DFT results

FeCr2O4 [I41/amd] by r²SCAN+U → overpotential of oxygen evolution 0.86 V, free energy of the step from OH to O 1.38 eV, free energy of adsorbed OH -0.05 eV
triclinic Fe7Si3O10(OH)8 [P1, No. 1] by r²SCAN+U+rVV10 → density 3.49 g/cm³, energy above competing phases -3 meV/atom
tetragonal TiGeBi (001) [P4/nmm, No. 129], slab: large by r2SCAN → adsorption energy of F by r2SCAN -0.42 eV
trigonal YHf2N3 [P-3m1, No. 164], neutral vacant nitrogen site, at the N-rich extreme by r2SCAN → formation energy 3.8 eV
cubic Rb2LiYH6 [Fm-3m, No. 225] by r2SCAN → volume 17 Å³/atom
cubic HgSn6As2 [Fd-3m, No. 227] by r2SCAN → bulk modulus 37 GPa
chalcopyrite MgGeP2 by r2SCAN → formation energy -0.4 eV/atom
hexagonal LiC2 (0001) [P6/mmm, No. 191] by r2SCAN (remark: perhaps lowered by a distortion) → surface energy 0.4 J/m2
YZrPt2 [Amm2], (111) surface by r2SCAN → surface energy 1.3 J/m2
orthorhombic Nb4N5 [Immm, No. 71] by r2SCAN → volume 11 Å³/atom; vs observed: Nb4N5 (I4/m): volume = 11.28 Å³/atom (diffraction)
triclinic LiHCO3 [P-1, No. 2] by r²SCAN+rVV10 → bulk modulus 36 GPa
triclinic GdAl7Nb8O32 [P1, No. 1] by a learned potential, on a structure that the potential relaxed and DFT didn't → volume by a learned potential, on a structure that it relaxed and DFT didn't 12.06 Å³ per atom, formation energy by a learned potential, on a structure that it relaxed and DFT didn't -3.111 eV per atom, energy above rivals by a learned potential, on a structure that it relaxed and DFT didn't 58 meV per atom
kurnakovite (MgB3O3(OH)5·5H2O) by r²SCAN+rVV10 → net magnetic moment 0.0 μB/atom
tetragonal AlSbO4 (110) [P-42_1m, No. 113] by r²SCAN+rVV10 → ionization energy 8.0 eV
orthorhombic CuAlSi2As4 [Pmn2_1, No. 31] by r2SCAN → net magnetic moment 0.0 μB/atom
tetragonal ScZr2Al [P4/mmm, No. 123] by r2SCAN → bulk modulus 89 GPa
ScInTeO6 [P321], (01-11) surface by r2SCAN (remark: may be polar) → surface energy 1.4 J/m2
tetragonal Ru2ZrAl [P4/mmm, No. 123] by r2SCAN → net magnetic moment 0.0 μB/atom
monoclinic In32Sn2Bi30O [Pm, No. 6] by r²SCAN+rVV10 → formation energy 0.0 eV/atom
triclinic Nb2TeSe3I4 [P-1, No. 2] by r²SCAN+rVV10 → energy above competing phases 19 meV/atom
MoO3 [P63/m] by r²SCANh → calculated band gap 4.1 eV; vs observed: MoO3 (Pnma): band gap = 2.8 eV (powder, diffuse reflectance)
Cr3C6Sb2Te2 [P-3m1] by r2SCAN → bulk modulus 52 GPa
trigonal Rb2Hf6N9 [P-31m, No. 162] by r2SCAN → shear modulus 57 GPa, Young's modulus 147 GPa
monoclinic NiW4S8 [P2_1/m, No. 11] by r2SCAN → formation energy -0.8 eV/atom
hexagonal Ca3Pd15Bi2 [P-6m2, No. 187] by r2SCAN → shear modulus 35 GPa, Young's modulus 96 GPa
Na3AgMo2O8 [R-3m] by r2SCAN → volume 14 Å³/atom
SrIn2As2 [P63/mmc] by r²SCAN+rVV10 → volume 28 Å³/atom
triclinic GeH2TeO6 [P1, No. 1] by r²SCAN+D4 → shear modulus 32 GPa, Young's modulus 82 GPa
orthorhombic TcSb2 [Pnnm, No. 58] by PBEsol → net magnetic moment 0.2 μB/atom
orthorhombic NiGe2 [Cmce, No. 64] by r2SCAN → volume 15 Å³/atom
monoclinic Hf4Nb2Pt6In4SnSb [C2, No. 5] by r2SCAN → volume 19 Å³/atom
tetragonal SrLa2Pd3S4 [I-42d, No. 122] by HSE06 → calculated band gap 2.2 eV